First-principles data

formula & space group & functional & atomic volume [Å^3/atom] & experiment \\
\hline
A15 V3Sb & Pm-3n & PET-OMat-S (machine-learned potential) & 15 & volume = 14.71 Å³/atom (diffraction) \\